DFT results

We ran DFT-LDA on a two-dimensional crystal of tungstenite (WS2) (space group P63/mmc) (1 layer) and found that its cleavage energy is 0.20 J m⁻².
When a neutral Ga interstitial in GaAlN2 (space group P3m1) (48-atom cell, from the pure elements) is calculated with MACE-MPA-0 (machine-learned potential), the E_form is 6.69 eV.
We ran DFT (r2SCAN) on a N_O center (site 3 of 3) in SrHfO3 (space group Cmcm) (8.33% N) (remark: doubtful) and found that its maximum atom-resolved spin moment is 0.540 μ_B.
We ran PBEsol+D3(BJ) on a two-dimensional crystal of BiSbTe3 (space group R3m) (1 layer) and found that its electron affinity (EA) is 4.35 eV.
We ran r2SCAN+D3(BJ) on a slab model of the (001) surface of MgAg2 (about 10 Å thick ({0001} on the underlying hexagonal axes), with Sn for the outermost Ag) and found that its vacuum work function is 3.85 eV.
When a two-dimensional crystal of TaWS3Se is calculated with DFT (r2SCAN) (remark: doubtful), the vacuum work function is 5.75 eV.
We ran PET-OMat-S (machine-learned potential) on a neutral In-on-Al antisite in Sc2AlInN4 (space group Pmm2) (under -1.6% of biaxial strain in the (001) plane (on the ordered crystal's own axes), 32-atom cell, from the pure elements) and found that its E_form is 2.90 eV.
We ran DFT (r2SCAN) on Ga2NAs (space group R3m) and found that its DOS within ~0.2 eV of EF is 0.115 states/eV per atom.
When a (100)-oriented SnSiO4 surface (space group P-421m) (9.1 Å film) is calculated with DFT-LDA, the electron affinity (EA) is 5.98 eV.
We ran DFT (PBE) on Cd4TeSe3 (space group P-43m) and found that its computed VBM–CBM gap is 0.51 eV.
We ran DFT (PBEsol) on Ni6CuIn5 (space group Pmm2) and found that its volume is 16.1 Å3/atom.
We ran HSE03 on a (11-20)-oriented SnGeSeTe surface (space group R3m) (8.3 Å film) and found that its electron affinity (EA) is 3.92 eV.
When a (11-20)-oriented Al4PAs2Sb surface (space group R3m) (8.1 Å film) is calculated with DFT (PBEsol), the mean nearest-neighbour (NN) spacing is 2.434 angstrom, the separation of the film's two opposite outermost atomic planes is 7.333 angstrom and the minimum atomic pair distance r_min is 2.327 angstrom.
When Nb substituting for V in V2CoNiSi2 (space group P-4m2) (1 in 8) is calculated with DFT (PBE), the lattice parameter along the a axis is 3.871 angstrom, the cell parameter along the c axis is 5.481 angstrom, the mean dopant–neighbour distance over the 10 closest atoms is 2.629 angstrom and the ΔV/V (per-atom volumes) is 1.659 %.
We ran rev-vdW-DF2 on a neutral V_Mo center (site 1 of 3) in WMo3S3Te5 (space group Cm) (24-atom cell) and found that its computed occupied-unoccupied gap is 0.034 eV.
We ran DFT (PBE) on a sheet of TaS2 (space group R-3m) (3 layers) and found that its vacuum work function is 5.17 eV. Experimentally, TaS2 (P63/mmc) has a work function of 5.6 eV.